r2SCAN meta-GGA predicts that Li2Cd2O3 [C2/m] has a volume of 11.8 Å³/atom.
r²SCAN+rVV10 gives NaSrAs [P-62m] a volume of 26.7 Å³/atom. In the lab, NaSrAs (P-62m) shows a volume of 27.04 Å³/atom (diffraction).
r2SCAN meta-GGA gives TmGaAl [P-62m] (without spin polarization) a volume of 19.7 Å³/atom.
r2SCAN meta-GGA gives Y2S3 [C2/m] a volume of 25.9 Å³/atom. Experimentally, Y2S3 (P21/m) has a volume of 23.57 Å³/atom (293 K, diffraction).